Simulation summary

α-elemental tin (Fd-3m), -2.4% uniaxial deformation along [110] | GGA-PBEsol | density of states N(E) averaged over approximately E_F ± 0.2 eV: 0.068 states/eV per atom | G_VRH: 22.26 GPa | VRH Young's modulus: 57.31 GPa | strain energy per atom: 3.434 meV atom⁻¹ | uniaxial stress σ (positive in tension): -1.423 GPa | polycrystalline Poisson's ratio ν (Hill average): 0.287 [lab value: unstrained Sn (I41/amd): shear modulus 18 GPa; unstrained Sn (beta (white tin), I41/amd): Poisson's ratio 0.33; unstrained Sn (tetragonal (white tin), I41/amd): Young's modulus 53 GPa]
Ti2AlC MAX phase, biaxial ε_∥ = +1.5%, (0001) plane | r²SCAN | density of states N(E) averaged over approximately E_F ± 0.2 eV: 0.328 states/eV per atom | strain energy per atom: 6.802 meV atom⁻¹ | average in-plane stress (tensile positive): 5.144 GPa
hexagonal Ti2AlN (P6_3/mmc) | GGA-PBEsol | density of states N(E) averaged over approximately E_F ± 0.2 eV: 0.462 states/eV per atom
ε-titanium(II) hydride (I4/mmm), external pressure of 5 GPa | r²SCAN | density of states N(E) averaged over approximately E_F ± 0.2 eV: 0.301 states/eV per atom | average electron speed at the Fermi level: 2.998 10⁵ m/s | unscreened plasma energy averaged over polarisation directions: 3.350 eV | ab-plane unscreened plasma frequency: 3.284 eV | c-axis Drude plasma frequency: 3.477 eV | directionally averaged resistivity–mean free path product: 15.85 10⁻¹⁶ Ω m²
B2 RuAl (Pm-3m) | GGA-PBEsol | density of states N(E) averaged over approximately E_F ± 0.2 eV: 0.778 states/eV per atom | average electron speed at the Fermi level: 5.671 10⁵ m/s | unscreened plasma energy averaged over polarisation directions: 7.873 eV | directionally averaged resistivity–mean free path product: 5.542 10⁻¹⁶ Ω m²
B2 rhodium aluminide | r²SCAN | density of states N(E) averaged over approximately E_F ± 0.2 eV: 0.249 states/eV per atom | average electron speed at the Fermi level: 5.460 10⁵ m/s
hexagonal MoSb (P-6m2) | LDA (VWN) | density of states N(E) averaged over approximately E_F ± 0.2 eV: 0.488 states/eV per atom | average electron speed at the Fermi level: 5.215 10⁵ m/s | unscreened plasma energy averaged over polarisation directions: 4.430 eV | ab-plane unscreened plasma frequency: 4.276 eV | c-axis Drude plasma frequency: 4.724 eV | directionally averaged resistivity–mean free path product: 14.34 10⁻¹⁶ Ω m²
trigonal SrZn2Sb2 (P-3m1), biaxial ε_∥ = +1.5%, (0001) plane | r²SCAN (remark: doubtful) | density of states N(E) averaged over approximately E_F ± 0.2 eV: 0.030 states/eV per atom
fluorite-type PtSn2 (Fm-3m), uniaxial strain ∥ [111]: +3%, transverse dimensions constant | r²SCAN | density of states N(E) averaged over approximately E_F ± 0.2 eV: 0.330 states/eV per atom | average electron speed at the Fermi level: 9.201 10⁵ m/s | unscreened plasma energy averaged over polarisation directions: 5.917 eV | ab-plane unscreened plasma frequency: 5.887 eV | c-axis Drude plasma frequency: 5.978 eV | directionally averaged resistivity–mean free path product: 14.24 10⁻¹⁶ Ω m²
fcc palladium, under +1.12% shear between [110] and [001] | r²SCAN | density of states N(E) averaged over approximately E_F ± 0.2 eV: 2.040 states/eV per atom | average electron speed at the Fermi level: 2.926 10⁵ m/s | unscreened plasma energy averaged over polarisation directions: 7.305 eV | directionally averaged resistivity–mean free path product: 4.438 10⁻¹⁶ Ω m² | strain energy per atom: 0.336 meV atom⁻¹ | tangential stress: 0.692 GPa [lab value: unstrained Pd (Fm-3m): plasma energy 5.67 eV (from infrared Drude fit, optical)]
bcc vanadium metal, biaxial ε_∥ = -0.5%, (001) plane | GGA-PBE | density of states N(E) averaged over approximately E_F ± 0.2 eV: 1.789 states/eV per atom | average electron speed at the Fermi level: 3.908 10⁵ m/s | unscreened plasma energy averaged over polarisation directions: 8.099 eV | ab-plane unscreened plasma frequency: 8.117 eV | c-axis Drude plasma frequency: 8.063 eV | directionally averaged resistivity–mean free path product: 3.481 10⁻¹⁶ Ω m² [lab value: unstrained V (Im-3m): plasma energy 4.92 eV (from infrared Drude fit, optical), plasma energy 5.16 eV (Drude fit by eye to infrared optical constants)]
hexagonal HfMoN2 (P-6m2) | r²SCAN | density of states N(E) averaged over approximately E_F ± 0.2 eV: 0.552 states/eV per atom | average electron speed at the Fermi level: 2.694 10⁵ m/s | unscreened plasma energy averaged over polarisation directions: 3.637 eV | ab-plane unscreened plasma frequency: 3.851 eV | c-axis Drude plasma frequency: 3.165 eV | directionally averaged resistivity–mean free path product: 11.59 10⁻¹⁶ Ω m²
Heusler ScCu2Ga (Fm-3m) | LDA | density of states N(E) averaged over approximately E_F ± 0.2 eV: 0.327 states/eV per atom | average electron speed at the Fermi level: 6.220 10⁵ m/s | G_VRH: 48.44 GPa | VRH Young's modulus: 129.7 GPa | elastic modulus C11: 167.8 GPa | elastic modulus C12: 116.5 GPa
α-wolfram, biaxial ε_∥ = -3%, (001) plane | GGA-PBEsol | density of states N(E) averaged over approximately E_F ± 0.2 eV: 0.479 states/eV per atom | average electron speed at the Fermi level: 8.538 10⁵ m/s | unscreened plasma energy averaged over polarisation directions: 8.334 eV | ab-plane unscreened plasma frequency: 8.432 eV | c-axis Drude plasma frequency: 8.135 eV | directionally averaged resistivity–mean free path product: 6.895 10⁻¹⁶ Ω m² [lab value: W (Im-3m): product of resistivity and mean free path 10.1 10⁻¹⁶ Ω m² (film, by Fuchs' model, Fuchs-Sondheimer fit of resistivity against thickness); unstrained W (Im-3m): plasma energy 6.4 eV, plasma energy 7 eV (infrared surface-wave interferometry)]
bcc columbium, external pressure of 5 GPa | LDA | density of states N(E) averaged over approximately E_F ± 0.2 eV: 1.424 states/eV per atom | average electron speed at the Fermi level: 5.918 10⁵ m/s | unscreened plasma energy averaged over polarisation directions: 9.756 eV | directionally averaged resistivity–mean free path product: 3.734 10⁻¹⁶ Ω m² [lab value: Nb (Im-3m) at ambient pressure: plasma energy 7.21 eV (from infrared Drude fit, optical), product of resistivity and mean free path 3.72 10⁻¹⁶ Ω m² (the material constant of Mayadas et al.)]
tetragonal Ti2Ag (I4/mmm), biaxial ε_∥ = +1.5%, (001) plane | r²SCAN | density of states N(E) averaged over approximately E_F ± 0.2 eV: 0.495 states/eV per atom | average electron speed at the Fermi level: 4.087 10⁵ m/s | unscreened plasma energy averaged over polarisation directions: 3.826 eV | ab-plane unscreened plasma frequency: 3.586 eV | c-axis Drude plasma frequency: 4.266 eV | directionally averaged resistivity–mean free path product: 15.98 10⁻¹⁶ Ω m²